| compound | symmetry | system | lab value | method | remark | result |
|---|---|---|---|---|---|---|
| manganese bismuth (MnBi) | P6<sub>3</sub>/mmc, no. 194 | (10-10) surface, 3.7 Å film | - | WC | - | surface energy 0.83 J/m² |
| Pb2SSe | R-3m | (11-20) surface, 4.3 Å film | bulk PbS0.5Se0.5 (alloy, Fm-3m): band gap 0.33 eV (300 K) | LDA | - | calculated smallest direct gap 1.713 eV |
| K<sub>8</sub>LiAlP<sub>4</sub> | C2/m, no. 12 | Ge<sub>P</sub> defect (8-fold site), 12.5% Ge | - | GGA-PBE | - | lattice constant a 18.44 Å; lattice constant b 5.700 Å; lattice constant c 9.972 Å; mean distance from the doped site to its nearest neighbour 2.538 Å; change in volume per atom 2.320 % |
| TlPbI3 | Cmcm | neutral I vacancy (site 2 of 2), 30-atom cell | - | LAK | - | net spin moment of the cell 1 μB; largest spin moment on one atom 0.246 μB |
| O3-sodium cobalt oxide | R-3m, no. 166 | (11-20) surface, 8.7 Å film | - | PET-OMat-S (machine-learned potential) | - | surface energy 1.07 J/m² |
| Li2GeO3 | Cmc21 | - | optical gap 6.0 eV | HSE06@PBE | - | calculated widest gap near the Fermi level 5.659 eV; calculated gap between filled and empty levels 5.659 eV |
| 1T-cobalt ditelluride | - | two-dimensional (2D) nanosheet, 1 layer | - | rev-vdW-DF2 | - | energy of formation -0.06 eV per atom |
| α-lead fluoride | - | - | a = 6.427, b = 3.891, c = 7.636 Å (diffraction, on the paper's own axes) | GGA-PBEsol | - | lattice constant a 6.394 Å; lattice constant b 3.857 Å; lattice constant c 7.651 Å |
| PtNiGe<sub>2</sub> | P2<sub>1</sub>/m, no. 11 | - | - | PET-OMat-S (machine-learned potential) | - | volume 15.3 Å³ per atom |
| MoAs | I41md | P substituting for As, under +0.5% of biaxial strain in the (001) plane, 5.56% P | - | GGA-PBEsol | - | density of states within about 0.4 eV of the Fermi level 0.653 states/eV per atom |
| Ni8GeSi3 | Pm | - | - | GGA-PBE | - | lattice constant a 5.078 Å; lattice constant b 3.751 Å; lattice constant c 7.121 Å; density 7.669 g/cm³; mean distance to the nearest neighbour 2.333 Å; β of the conventional cell 90.30 ° |
| NiAs-type PtSn | P6<sub>3</sub>/mmc, no. 194 | (10-10) surface, 7.1 Å film | - | GGA-PBEsol | - | work function 4.38 eV |
| beta-silicon nitride | - | (0001) surface, 7.3 Å film | Si3N4 (phase not stated): mean surface energy 1.8 J/m² (clean powder surface) | PET-MAD-S 1.6+D3(BJ) (machine-learned potential) | - | surface energy 3.24 J/m² |
| KMgBi | P4/nmm, no. 129 | (1 0 0) surface, 9.7 Å film | - | HSE06@PBE | - | electron affinity 2.71 eV |
| Co<sub>2</sub>ZrSi<sub>2</sub> | I4/mmm, no. 139 | (1 0 0) surface, 3.7 Å film | - | MACE-MPA-0 (machine-learned potential) | - | surface energy 2.30 J/m² |
| CdI2-type hafnium disulfide | - | two-dimensional (2D) nanosheet, 3 layers | - | PBE+D3(BJ) | - | cleavage energy 0.41 J/m² |
| Mg<sub>6</sub>SiSn<sub>2</sub> | Immm, no. 71 | (0 0 1) surface, 14.0 Å film | - | LDA | - | electron affinity 3.93 eV |
| rock salt cadmium selenide | - | (0 0 1) surface, 11.5 Å film | - | PBEsol+D3(BJ) | doubtful: it includes the strain energy of another functional's geometry | surface energy 0.65 J/m² |
| TiMoC2 | R-3m | (10-10) surface, 4.4 Å film | - | GGA-PBE | - | work function 4.33 eV |
| akimotoite (MgSiO3) | R-3 | (10-11) surface, 7.9 Å film | - | PBE0@PBE | - | ionization potential 7.29 eV |
| V2WC3 | P-62c | (10-10) surface, 8.5 Å film | - | r²SCAN | - | density of states within about 0.2 eV of the Fermi level 0.456 states/eV per atom |
| TiVO<sub>4</sub> | P-42<sub>1</sub>m, no. 113 | (1 0 0) surface, 6.9 Å film | - | SevenNet-0 (machine-learned potential) | - | surface energy 0.60 J/m² |
| ordered Sn<sub>0.25</sub>Si<sub>0.75</sub>O<sub>2</sub> | Cmmm, no. 65 | H<sub>i</sub>[0] defect, 24-atom cell | - | TPSS | - | calculated widest gap near the Fermi level 3.745 eV; calculated gap between filled and empty levels 0.000 eV |
| δ′-dititanium nitride | I4<sub>1</sub>/amd, no. 141 | - | Ti2N (P42/mnm): formation enthalpy -397.4 kJ/mol (handbook value quoted as experimental) | rev-vdW-DF2 | doubtful: it includes the strain energy of another functional's geometry | energy of formation -1.43 eV per atom |
| Sc<sub>2</sub>TiSiO<sub>7</sub> | Cm, no. 8 | (0 1 0) surface, 13.0 Å film | - | GGA-PBEsol | - | electron affinity 2.50 eV |
| BiTaS4 | Cm | sheet, 1 layer | - | GGA-PBE | - | work function 6.14 eV |
| PbSnSb<sub>2</sub> | P-6m2, no. 187 | (11-20) surface, 7.7 Å film | - | GGA-PBE | - | work function 4.23 eV |
| C49-titanium disilicide | - | Ga<sub>Si</sub> defect (8-fold site), under +1.5% of biaxial strain in the (010) plane, 12.5% Ga | - | GGA-PBE | - | lattice constant a 3.600 Å; lattice constant b 13.53 Å; lattice constant c 3.632 Å; mean distance from the doped site to its 8 nearest neighbours 2.648 Å; change in volume per atom 0.759 % |
| Mo5B2Si | Fmmm | Ge substituting for Si, 1 in 4 | - | PET-OMat-S (machine-learned potential) | - | substitution energy 0.90 eV |
| FeB-type TiSi | Pnma | (001) surface, 9.9 Å film | - | r²SCAN | - | work function 4.12 eV |
| MoReS<sub>4</sub> | - | V<sub>S</sub>[0] defect (next to 2 Mo and 1 Re) in a sheet, 36-atom cell | - | GGA-PBE | - | density of states within about 0.4 eV of the Fermi level 0.319 states/eV per atom |
| SrPbCl4 | R-3m | (11-20) surface, 10.0 Å film | - | PBE0@PBE | - | calculated smallest direct gap 6.001 eV |